Er2Pd2Pb (P4/mbm): calculated and measured properties

### Volume
| source | value | notes |
|---|---|---|
| DFT (r2SCAN) | 21.68 Å³/atom | calculated |
| lab | 21.52 Å³/atom | diffraction |